First-principles data

SevenNet-l3i5 (machine-learned potential) gives InP in P63/mmc, hexagonal a bulk modulus of 68 GPa. When InP (F-43m) is measured, the bulk modulus is 71.1 GPa.
DFT (PBEsol) gives SrLiAs in P63/mmc a bulk modulus of 43 GPa.
PET-OMAD-S (machine-learned potential) gives PbSn2ZnS4 in P2/m, monoclinic a bulk modulus of 62 GPa.
PET-OMat-S (machine-learned potential) predicts that LaCo2GeSb in P4/nmm, tetragonal has a bulk modulus of 105 GPa.
PET-OMAD-S (machine-learned potential) gives La4Zn3 in R-3 a bulk modulus of 48 GPa.
DFT (r2SCAN) predicts that V5CuCo4 in P4/mmm, tetragonal has a bulk modulus of 226 GPa.
DFT (PBEsol) gives In3Ga2AlP6 in Pm, monoclinic a bulk modulus of 75 GPa.
PET-OMat-S (machine-learned potential) gives TiIrCuAl5 in P3m1 a bulk modulus of 120 GPa.
SevenNet-0+D3(BJ) (machine-learned potential) gives SrLa2S2F4 in I4/mmm, tetragonal a bulk modulus of 86 GPa.
SG4 gives ordered HfSn0.5Ge0.5O4 in Cmmm, orthorhombic a bulk modulus of 216 GPa.
SevenNet-l3i5 (machine-learned potential) gives Hf3Si2 in P4/mbm, tetragonal a bulk modulus of 140 GPa.
PET-OMAD-S (machine-learned potential) predicts that Cu4LiAl in C2/m has a bulk modulus of 113 GPa.
DFT (r2SCAN) gives half-Heusler TiPtSn a bulk modulus of 151 GPa.
SOGGA predicts that NbRhAl5 in P4/mmm has a bulk modulus of 137 GPa.
DFT (PBEsol) gives CaLaFe4Ge4 in P4/mmm, tetragonal a bulk modulus of 113 GPa.
PET-OMAD-S (machine-learned potential) predicts that ordered In0.75Ga0.25N in Pm-3m, cubic has a bulk modulus of 179 GPa.
DFT (r2SCAN) predicts that Ba5As2OSe in P4/mmm has a bulk modulus of 40 GPa.
DFT (PBEsol) predicts that Mo6SnGe in P4/mmm has a bulk modulus of 236 GPa.
PET-OMat-S (machine-learned potential) predicts that LaMn2In2B in P4/mmm has a bulk modulus of 72 GPa.
MACE-MPA-0 (machine-learned potential) predicts that NbMo7 in P4/mmm, tetragonal has a bulk modulus of 304 GPa.
MACE-MPA-0 (machine-learned potential) predicts that FePtO3 in R-3, rhombohedral (remark: not the ground state) has a bulk modulus of 169 GPa.
DFT (PBEsol) gives UCr4C4 in I4/m, tetragonal a bulk modulus of 249 GPa.
DFT (r2SCAN) gives AuPbTeF in P4/nmm, tetragonal a bulk modulus of 62 GPa.
DFT (r2SCAN) gives PdP2 in Pa-3, cubic a bulk modulus of 153 GPa.